Li3 Pd1 (Fm3̄m) was studied in r²SCAN, where its formation enthalpy equals -0.3 eV per atom.
Ag1 As1 Cl1 (P3̄m1) was studied in r2SCAN+rVV10, where its formation enthalpy equals -0.3 eV per atom.
Ac1 Te2 Tl1 (R3̄m) was studied in optB88-vdW, where its ρ equals 7.07 g/cm³.
Na1 Sb1 Sr1 (F4̄3m) was studied in r²SCAN, where its formation enthalpy equals -1.0 eV per atom.
Within r2SCAN+rVV10, Ga1 Sn1 Sr1 (P6₃/mmc) is found to have a volume per atom of 28 A^3/atom. Measurements on Ga1 Sn1 Sr1 (P63/mmc) find a volume of 27.91 Å³/atom (diffraction).
Within PBE, B2 TaRu (Pm-3m) is found to have a calculated energy gap of 0.0 eV.
Au1 Cu1 I4 (C2/c) was studied in r2SCAN+rVV10, where its ρ equals 6.36 g/cm³ and its E_coh equals 2.39 eV per atom.
Within r2SCAN+U, with Ho³⁺ and U = 5 eV, Ba3 Ho4 O9 (R3) (U: 5, valence: 3) is found to have a position of the highest occupied 4f level (r2SCAN+U) of -1.8 eV and a lowest-lying empty 4f level position calculated with r2SCAN + Hubbard U of 5.7 eV.
Within r2SCAN+rVV10, Ag1 Br5 Na4 (R3̄m) is found to have a formation enthalpy of -1.5 eV per atom.
Within r2SCAN+rVV10, K2ZnTe2 (Ibam) is found to have a formation enthalpy of -1.0 eV per atom.
Within PBE, orthorhombic FeS₂ is found to have a volume per atom of 14 A^3/atom. When it is measured, the volume is 13.61 Å³/atom (diffraction).
Within r2SCAN+rVV10, Br2 Fr1 I2 Tl1 (C2/c) is found to have a ρ of 5.08 g/cm³ and a decomposition energy ΔE_d (compound minus competing phases) of 68 meV atom⁻¹.
Li3Pd4In4 (Pm) was studied in PBEsol, quasi-harmonic to first order, where its PBEsol coefficient of linear thermal expansion (CLTE) at 300 K, averaged over the three axes equals 15.6 ppm/°C, its average linear thermal expansion coefficient from 300 to 1000 K calculated with PBEsol equals 16.5 ppm/°C and its GGA-PBEsol mean Grüneisen coefficient at 300 K equals 1.80.
Within r2SCAN, under hydrostatic pressure, Cs2 F6 Hg1 Si1 (Fm3̄m) is found to have a bulk modulus from hydrostatic compression of 22 GPa.
Ca1 Co1 Li2 O4 (I4̄2m) was studied in r²SCAN, where its volume per atom equals 11 A^3/atom.
Be1 F2 (P6₁) was studied in r²SCAN, where its formation enthalpy equals -3.5 eV per atom. Experimentally, Be1 F2 (phase not stated) has a formation enthalpy of -242.3 kcal/mol.
Ga1 O4 Sb1 (P2₁/c) was studied in r²SCAN, where its ρ equals 6.54 g/cm³, its decomposition energy ΔE_d (compound minus competing phases) equals -100 meV atom⁻¹ and its E_coh equals 4.59 eV per atom. When Ga1 O4 Sb1 (tetragonal, P42/mnm) is measured, the density is 6.57 g/cm³.
GdNi3 (R-3m) was studied in r²SCAN, where its bulk modulus B_0 equals 139 GPa.
F1 H2 In1 O2 (Cc) was studied in r2SCAN+rVV10, where its ρ equals 4.53 g/cm³ and its E_coh equals 4.02 eV per atom.
Within r2SCAN+rVV10, Rb2BaMo2O8 (R-3m) is found to have a formation enthalpy of -2.5 eV per atom.
CsH3 (R3m) was studied in an optimally tuned hybrid (PBE-based, with a spin-orbit correction), where its calculated energy difference ΔE_g between the smallest direct and fundamental band gaps using the optimally tuned (OT) hybrid equals 0.05 eV.
Au1 F4 Rb1 (I4/mcm) was studied in HSE06, where its calculated minimum direct band gap equals 4.86 eV, its calculated band gap in the presence of spin-orbit coupling equals 4.75 eV and its ρ equals 4.97 g/cm³. Measurements on it find a density of 5.25 g/cm³ (KBrF4 type, powder, X-ray density).
Within r²SCAN, RbLiZnBr4 (I-4) is found to have a formation enthalpy of -1.5 eV per atom.
Within r²SCAN, F6 Fe1 K2 Mg1 (P4/mmm) is found to have a formation enthalpy of -3.1 eV per atom.
Within r2SCAN+rVV10, In1 K1 P2 (P2₁) is found to have a calculated energy gap of 1.4 eV.
Within r²SCAN, In3 Li3 Ni2 O8 (F222) is found to have a formation enthalpy of -1.7 eV per atom.
Bi3 Cu1 Sm5 (Pnma) was studied in the Hubbard-I limit (on PBEsol, with multiplets scaled to measurement), where its energy of the unoccupied 4f level above the Fermi level equals 0.54 eV and its rare-earth valence (Hubbard-I) equals 3.
Within r2SCANh, Hg1 O4 Rb2 Sn1 (P4/mmm) is found to have a formation enthalpy of -1.3 eV per atom.
Ba1 I3 In1 (R3c) was studied in HSE06, where its calculated energy gap equals 3.3 eV.
Within r2SCAN+rVV10, Cr1 O6 Se2 (P2₁/c) is found to have a calculated energy gap of 0.2 eV.
Within PBE, cubic perovskite LiBaF₃ is found to have a calculated minimum direct band gap of 6.67 eV. In experiments on it, the band gap is 9.8 eV.
Within r2SCAN+D3, beta-HfNI is found to have a ρ of 8.56 g/cm³ and a decomposition energy ΔE_d (compound minus competing phases) of 45 meV atom⁻¹.